GW (G0W0 from PBE) gives Sc<sub>3</sub>InN<sub>4</sub> (space group Cmmm, #65) a calculated band gap of 1.71 eV. revPBE gives NbTaV<sub>2</sub>O<sub>8</sub> (space group Pm, #6) (under biaxial strain of +0.5% in the (001) plane) a calculated band gap of 0.00 eV. HSE06@PBE gives Sb<sub>2</sub>WO<sub>6</sub> (space group Aea2, #41) (under biaxial strain of +1.5% in the (010) plane) a calculated band gap of 2.41 eV. In the lab, Sb2WO6 (P-1) shows a band gap of 2.42 eV (nanostructure, UV-vis absorption edge of a suspension). HSE06 gives GaAl<sub>5</sub>N<sub>6</sub> (space group P-6m2, #187) a calculated band gap of 4.07 eV. BLYP gives Ba<sub>2</sub>TiSnO<sub>6</sub> (space group P4/mmm, #123) a calculated band gap of 0.86 eV. PBE0@PBE gives InGaSe2 (space group P-6m2) a calculated band gap of 1.81 eV. PBEsol gives alpha-lithium gallate a calculated band gap of 3.98 eV. When LiGaO2 (orthorhombic, Pna21) is measured, the band gap is 5.6 eV. LDA predicts that PbMg<sub>2</sub>I<sub>6</sub> (space group R3m, #160) (uniaxially strained by -1.6% along [0001]) has a calculated band gap of 2.30 eV. WC gives CsKWF<sub>6</sub> (space group P4<sub>2</sub>/mmc, #131) a calculated band gap of 0.00 eV. PBEsol predicts that SnSi4Ge5 (space group R3m) (-1% biaxial strain in the (10-10) plane) has a calculated band gap of 0.00 eV. r2SCAN+rVV10 gives GeFe<sub>2</sub>O<sub>4</sub> (space group Fd-3m, #227) (ferromagnetic (001) sheets with alternating magnetization) (remark: doubtful: so small a gap may close between the k-points) a calculated band gap of 0.10 eV. When GeFe2O4 (spinel, Fd-3m) is measured, the optical gap is 2.3 eV (single crystal, approximate, optical absorption edge). r2SCAN gives SnTiN<sub>2</sub> (space group R-3m, #166) (P = 15 GPa) a calculated band gap of 0.00 eV. PBE0@PBE predicts that Li<sub>2</sub>TaNbO<sub>6</sub> (space group R-3, #148) has a calculated band gap of 5.50 eV. HSE06@PBE gives wurtzite aluminum antimonide (space group P6<sub>3</sub>mc, #186) a calculated band gap of 1.60 eV. When AlSb (F-43m) is measured, the band gap is 1.62 eV (300 K). PBE predicts that VNiP (space group F-43m, #216) (sheared by +2.4% between the [001] and [110] axes) has a calculated band gap of 0.00 eV. LDA gives GaAl3N4 (space group Cm) (on the lattice of InAl3N4) a calculated band gap of 2.80 eV. Experimentally, Al0.75Ga0.25N (alloy, wurtzite, P63mc) has a band gap of 5.25 eV (film, 300 K, deep-UV photoluminescence).